First-principles data

With BEEF-vdW, we obtain for L12 Fe3Pt in Pm-3m an atomic volume of 13 Å3/atom. In experiments on it, the volume is 14.49 Å³/atom (diffraction).
With revPBE, we obtain for chalcopyrite AgFeSe2 in I-42d an atomic volume of 25 Å3/atom.